{"compound": "Cu2AuAl", "space_group": "Fm-3m", "system": "at 7.5 GPa", "method": "PBEsol", "lattice constant a [Å]": 5.923, "density [g/cm³]": 11.22, "mean distance to the nearest neighbour [Å]": 2.565, "shortest distance from Cu to its first shell of neighbours [Å]": 2.565, "longest distance from Cu to its first shell of neighbours [Å]": 2.565, "change in volume [%]": -4.230}
{"compound": "WPb2", "space_group": "P6222", "method": "PBE", "lattice constant a [Å]": 5.572, "lattice constant c [Å]": 7.628, "density [g/cm³]": 14.53, "mean distance to the nearest neighbour [Å]": 2.995, "shortest distance from W to its first shell of neighbours [Å]": 2.995, "longest distance from W to its first shell of neighbours [Å]": 3.244}
{"compound": "TiMo₃Te₈", "space_group": "P6̄m2, #187", "method": "rVV10", "lattice constant a [Å]": 3.642, "lattice constant c [Å]": 28.20, "density [g/cm³]": 6.951, "mean distance to the nearest neighbour [Å]": 2.777}
{"compound": "CdNiCr₃O₈", "space_group": "R3̄m, #166", "method": "PBE+U", "lattice constant a [Å]": 5.895, "lattice constant c [Å]": 16.58}
{"compound": "BiO₂", "space_group": "P4₂/mnm, #136", "method": "r2SCAN", "lattice constant a [Å]": 5.111, "lattice constant c [Å]": 3.540, "density [g/cm³]": 8.657, "mean distance to the nearest neighbour [Å]": 2.223, "shortest distance from Bi to its first shell of neighbours [Å]": 2.223, "longest distance from Bi to its first shell of neighbours [Å]": 2.251}
{"compound": "TlNaI₂", "space_group": "P4/mmm, #123", "method": "PBEsol", "lattice constant a [Å]": 4.054, "lattice constant c [Å]": 8.174, "density [g/cm³]": 5.948, "mean distance to the nearest neighbour [Å]": 3.497}
{"compound": "La₃Mn₃Al₂C₂", "space_group": "P4̄m2, #115", "system": "at 4 GPa", "method": "PBEsol", "lattice constant a [Å]": 4.433, "lattice constant c [Å]": 9.164, "density [g/cm³]": 6.080, "mean distance to the nearest neighbour [Å]": 2.301, "shortest distance from Mn to its first shell of neighbours [Å]": 1.797, "longest distance from Mn to its first shell of neighbours [Å]": 2.232}
{"compound": "Ge₂Sb₂Te₅", "space_group": "Cm, #8", "system": "-1% biaxial strain in the (001) plane", "method": "PBEsol", "lattice constant a [Å]": 13.22, "lattice constant b [Å]": 5.950, "lattice constant c [Å]": 9.383, "density [g/cm³]": 6.433, "mean distance to the nearest neighbour [Å]": 2.847, "shortest distance from Ge to its first shell of neighbours [Å]": 2.744, "lab value": "unstrained Ge2Sb2Te5 (phase not stated): density 6.15 g/cm³ (approximate)"}
{"compound": "TiSiC₂", "space_group": "P3m1, #156", "system": "+1.6% biaxial strain in the (0001) plane", "method": "PBEsol", "lattice constant a [Å]": 3.255, "lattice constant c [Å]": 20.52, "density [g/cm³]": 3.528, "mean distance to the nearest neighbour [Å]": 1.928, "shortest distance from Ti to its first shell of neighbours [Å]": 1.978, "longest distance from Ti to its first shell of neighbours [Å]": 2.090}
{"compound": "Pt₄GeSi", "space_group": "C2/m, #12", "system": "at 6 GPa", "method": "PBEsol", "lattice constant a [Å]": 7.184, "lattice constant b [Å]": 3.911, "lattice constant c [Å]": 7.206, "density [g/cm³]": 15.79, "mean distance to the nearest neighbour [Å]": 2.437}
{"compound": "K₃BiO₃", "space_group": "P2₁3, #198", "method": "PBEsol", "lattice constant a [Å]": 8.346, "density [g/cm³]": 4.276, "mean distance to the nearest neighbour [Å]": 2.330, "shortest distance from O to its first shell of neighbours [Å]": 2.064, "longest distance from O to its first shell of neighbours [Å]": 2.064}
{"compound": "PtPdTe₄", "space_group": "P2₁/c, #14", "system": "-1.2% uniaxial strain along [001]", "method": "r2SCAN", "lattice constant a [Å]": 6.708, "lattice constant b [Å]": 6.692, "lattice constant c [Å]": 6.563, "density [g/cm³]": 9.154, "mean distance to the nearest neighbour [Å]": 2.726, "shortest distance from Te to its first shell of neighbours [Å]": 2.723}
{"compound": "Fe₃Rh₃AsP₂", "space_group": "Pm, #6", "system": "+0.75% uniaxial strain along [010]", "method": "PBE", "lattice constant a [Å]": 6.070, "lattice constant b [Å]": 3.572, "lattice constant c [Å]": 6.101, "density [g/cm³]": 8.657, "mean distance to the nearest neighbour [Å]": 2.342, "shortest distance from As to its first shell of neighbours [Å]": 2.310}
{"compound": "Cd2Sb2Te5", "space_group": "P-3m1", "method": "PBE+D3(BJ)", "lattice constant a [Å]": 4.282, "lattice constant c [Å]": 16.63, "density [g/cm³]": 6.957, "mean distance to the nearest neighbour [Å]": 2.994, "shortest distance from Cd to its first shell of neighbours [Å]": 2.990, "longest distance from Cd to its first shell of neighbours [Å]": 3.009}
{"compound": "Sc2Pt3Si2", "space_group": "Pbam", "system": "+1.5% biaxial strain in the (010) plane", "method": "PBE", "lattice constant a [Å]": 6.511, "lattice constant b [Å]": 8.654, "lattice constant c [Å]": 4.128, "density [g/cm³]": 10.44, "mean distance to the nearest neighbour [Å]": 2.549, "shortest distance from Pt to its first shell of neighbours [Å]": 2.412, "lab value": "Sc2Pt3Si2 (Pbam): a = 6.349, b = 8.68, c = 4.032 Å (298 K, diffraction, on the paper's own axes)"}
{"compound": "HfTaO₄", "space_group": "I4̄m2, #119", "system": "at 12 GPa", "method": "PBEsol", "lattice constant a [Å]": 3.999, "lattice constant c [Å]": 9.040, "density [g/cm³]": 9.725, "mean distance to the nearest neighbour [Å]": 2.008, "mean distance from the Hf site to its 6 nearest neighbours [Å]": 2.050}
{"compound": "AlCl3", "space_group": "C2/m", "system": "-1.5% biaxial strain in the (001) plane", "method": "PBE+D3(BJ)", "lattice constant a [Å]": 5.846, "lattice constant b [Å]": 10.12, "lattice constant c [Å]": 6.192, "density [g/cm³]": 2.541, "mean distance to the nearest neighbour [Å]": 2.319, "shortest distance from Cl to its first shell of neighbours [Å]": 2.318, "lab value": "AlCl3 (C2/m): a = 5.914, b = 10.234, c = 6.148 Å (diffraction structure refinement, on the paper's own axes); unstrained AlCl3 (C2/m): density 2.44 g/cm³ (given as relative density)"}
{"compound": "La₂WMoN₆", "space_group": "Pmm2, #25", "system": "+1.2% uniaxial strain along [010]", "method": "PBE", "lattice constant a [Å]": 3.891, "lattice constant b [Å]": 7.883, "lattice constant c [Å]": 4.515, "density [g/cm³]": 7.693, "mean distance to the nearest neighbour [Å]": 2.022, "shortest distance from N to its first shell of neighbours [Å]": 1.770}
{"compound": "HfZrW2Mo2", "space_group": "Imm2", "system": "at 6 GPa", "method": "r2SCAN", "lattice constant a [Å]": 5.298, "lattice constant b [Å]": 5.347, "lattice constant c [Å]": 7.526, "density [g/cm³]": 12.92, "mean distance to the nearest neighbour [Å]": 2.807, "shortest distance from W to its first shell of neighbours [Å]": 2.661}
{"compound": "ZrNb₅CN₅", "space_group": "P3m1, #156", "method": "r2SCAN", "lattice constant a [Å]": 3.021, "lattice constant c [Å]": 16.66, "density [g/cm³]": 8.043, "mean distance to the nearest neighbour [Å]": 2.204}
{"compound": "Pb₂SbVO₆", "space_group": "Pmm2, #25", "system": "+1% uniaxial strain along [010]", "method": "PBEsol", "lattice constant a [Å]": 4.039, "lattice constant b [Å]": 8.061, "lattice constant c [Å]": 4.074, "density [g/cm³]": 8.552, "mean distance to the nearest neighbour [Å]": 2.041, "shortest distance from O to its first shell of neighbours [Å]": 1.767}
{"compound": "CuAg3Cl4", "space_group": "P-43m", "method": "PBE", "lattice constant a [Å]": 5.889, "density [g/cm³]": 4.301, "mean distance to the nearest neighbour [Å]": 2.452}
{"compound": "InSe", "space_group": "R3m", "method": "PBE+D3(BJ)", "lattice constant a [Å]": 4.026, "lattice constant c [Å]": 24.81, "density [g/cm³]": 5.543, "mean distance to the nearest neighbour [Å]": 2.655, "shortest distance from Se to its first shell of neighbours [Å]": 2.655, "longest distance from Se to its first shell of neighbours [Å]": 2.656, "lab value": "a = 4 Å (rhombohedral, X-ray diffraction), density 5.53 g/cm³ (rhombohedral)"}
{"compound": "Nb2C", "space_group": "P-3m1", "method": "PBE", "lattice constant a [Å]": 3.138, "lattice constant c [Å]": 4.989, "density [g/cm³]": 7.723, "mean distance to the nearest neighbour [Å]": 2.199, "shortest distance from Nb to its first shell of neighbours [Å]": 2.199, "longest distance from Nb to its first shell of neighbours [Å]": 2.199, "lab value": "a = 3.128, c = 4.974 Å (Mo2C type, pseudohexagonal), density 7.86 g/cm³ (Mo2C type, pycnometer)"}
{"compound": "Fe", "space_group": "I4/mmm", "method": "PBE", "lattice constant a [Å]": 2.418, "lattice constant c [Å]": 3.678, "density [g/cm³]": 8.626, "mean distance to the nearest neighbour [Å]": 2.418, "shortest distance from Fe to its first shell of neighbours [Å]": 2.418, "longest distance from Fe to its first shell of neighbours [Å]": 2.511, "lab value": "Fe (α, bcc, Im-3m): density 7.87 g/cm³ (298 K)"}
{"compound": "Li₄Cu₂GeSb", "space_group": "P4̄m2, #115", "method": "PBE", "lattice constant a [Å]": 4.322, "lattice constant c [Å]": 6.230, "density [g/cm³]": 4.982, "mean distance to the nearest neighbour [Å]": 2.626, "shortest distance from Ge to its first shell of neighbours [Å]": 2.586, "longest distance from Ge to its first shell of neighbours [Å]": 2.591}
{"compound": "Ti₂SiPb", "space_group": "P6̄m2, #187", "system": "-1% biaxial strain in the (0001) plane", "method": "PBEsol", "lattice constant a [Å]": 3.436, "lattice constant c [Å]": 7.436, "density [g/cm³]": 7.227, "mean distance to the nearest neighbour [Å]": 2.613, "shortest distance from Ti to its first shell of neighbours [Å]": 2.495, "longest distance from Ti to its first shell of neighbours [Å]": 2.495}
{"compound": "WMoO₆", "space_group": "P4/nmm, #129", "method": "r2SCAN", "lattice constant a [Å]": 5.293, "lattice constant c [Å]": 8.040, "density [g/cm³]": 5.539, "mean distance to the nearest neighbour [Å]": 1.810, "shortest distance from W to its first shell of neighbours [Å]": 1.739, "longest distance from W to its first shell of neighbours [Å]": 1.901}
{"compound": "Mn₃GaN", "space_group": "P4/mmm, #123", "system": "+1.5% biaxial strain in the (001) plane", "method": "PBEsol", "remark": "not the ground state", "lattice constant a [Å]": 3.801, "lattice constant c [Å]": 3.707, "density [g/cm³]": 7.705, "mean distance to the nearest neighbour [Å]": 2.033, "shortest distance from Ga to its first shell of neighbours [Å]": 2.655, "longest distance from Ga to its first shell of neighbours [Å]": 2.688}
{"compound": "MgZn2-type TiZn₂", "system": "+1.5% biaxial strain in the (0001) plane", "method": "PBEsol", "lattice constant a [Å]": 5.057, "lattice constant c [Å]": 7.945, "density [g/cm³]": 6.744, "mean distance to the nearest neighbour [Å]": 2.597, "shortest distance from Ti to its first shell of neighbours [Å]": 2.886, "longest distance from Ti to its first shell of neighbours [Å]": 3.109, "lab value": "unstrained TiZn2 (MgZn2 type (C14), P63/mmc): a = 5.064, c = 8.21 Å (X-ray diffraction)"}
{"compound": "W3GeSi5", "space_group": "Cm", "system": "+1.5% uniaxial strain along [010]", "method": "r2SCAN", "lattice constant a [Å]": 12.04, "lattice constant b [Å]": 4.640, "lattice constant c [Å]": 4.538, "density [g/cm³]": 10.19, "mean distance to the nearest neighbour [Å]": 2.585, "shortest distance from W to its first shell of neighbours [Å]": 2.588}
{"compound": "Zr2P2ClBr", "system": "sheet", "method": "PBEsol", "lattice constant a [Å]": 3.798, "mean distance to the nearest neighbour [Å]": 2.634, "height between the outermost atoms [Å]": 7.395, "shortest distance from Br to its first shell of neighbours [Å]": 2.854, "longest distance from Br to its first shell of neighbours [Å]": 2.854}